Calculated properties

Within DFT-PBEsol, V$_{2}$CrCo$_{6}$Al$_{3}$ (space group Immm, no. 71) is found to have a calculated band gap of 0.0 eV.

Li3TaO4 (space group C2/m) (-1% biaxial strain in the (001) plane) was studied in DSH, where its calculated band gap equals 5.4 eV. Experiment gives unstrained Li3TaO4 (alloy, Fm-3m) a band gap of 4.65 eV.

KLi2As (space group R3m) was studied in MS0, where its calculated band gap equals 0.8 eV.

Within rev-vdW-DF2, Ba4P2FBr (space group P2/m) is found to have a calculated band gap of 1.0 eV.

YScO4 (space group Cm) (at 6 GPa) was studied in DFT-HSE06, where its calculated band gap equals 5.5 eV.

Nb6AlIn2C3 (space group Cm) was studied in DFT (LDA), where its calculated band gap equals 0.0 eV.

Bi2Sb2SSeTe4 (space group Cm) was studied in M06-2X, where its calculated band gap equals 2.7 eV.

Within rVV10, GaAl$_{2}$N$_{3}$ (space group P4/nmm, no. 129) (P = 10 GPa) is found to have a calculated band gap of 2.6 eV. When GaAl2N3 (alloy, P63mc) is measured, the band gap is 4.87 eV (film, optical transmittance and reflectance).

Mg$_{2}$AlBiO$_{6}$ (space group R3, no. 146) was studied in DFT-HSE06, where its calculated band gap equals 3.3 eV.

Within HSE06@PBE, LiCdCl$_{3}$ (space group Pm-3m, no. 221) is found to have a calculated band gap of 3.1 eV.

Within DD-RSH-CAM, monoclinic Br2CsFHRb3 (space group Pm) is found to have a calculated band gap of 6.6 eV.

V$_{6}$RuMo (space group P4/mmm, no. 123) was studied in LAK, where its calculated band gap equals 0.0 eV.

Within DFT-HSE06, Ni$_{3}$CuSn$_{2}$ (space group P6/mmm, no. 191) is found to have a calculated band gap of 0.0 eV.

ZrGe$_{2}$S$_{2}$Se$_{4}$ (space group C2, no. 5) was studied in DFT-HSE06 (remark: doubtful: the result may owe much to the strain of another method's geometry), where its calculated band gap equals 0.0 eV.

Within HSE12s+SOC, Al$_{5}$P$_{2}$Sb$_{3}$ (space group C2, no. 5) is found to have a calculated band gap of 1.6 eV.

Within DFT-HSE06, InGa$_{3}$Al$_{2}$As$_{6}$ (space group Pmm2, no. 25) is found to have a calculated band gap of 1.4 eV.

Within HISS+SOC, HfTiWPd (space group P4mm) (on the lattice of HfTiNbPd) is found to have a calculated band gap of 0.0 eV.

beta-BeO was studied in evGW0@r2SCAN, where its calculated band gap equals 10.6 eV. When BeO (P63mc) is measured, the band gap is 10.4 eV.

ordered Pd2In0.5Ga0.5Al2 (space group C2/m) (at 6 GPa) was studied in HISS, where its calculated band gap equals 0.0 eV.

LaNiGa (space group P-6m2, no. 187) was studied in AM05, where its calculated band gap equals 0.0 eV.

Within r2SCAN+SOC, NbGe2 (space group Fddd) is found to have a calculated band gap of 0.0 eV. In the lab, NbGe2 (P6222) shows a band gap of 0 eV (a metal, no gap).

Within revTPSS, W2MoNi (space group P4/mmm) is found to have a calculated band gap of 0.0 eV.

LiRuBi$_{2}$O$_{6}$ (space group R3, no. 146) was studied in DFT-HSE06 (remark: not the ground state; doubtful), where its calculated band gap equals 1.6 eV.

Within RS-DDH, BSeF (space group Amm2, no. 38) is found to have a calculated band gap of 4.2 eV.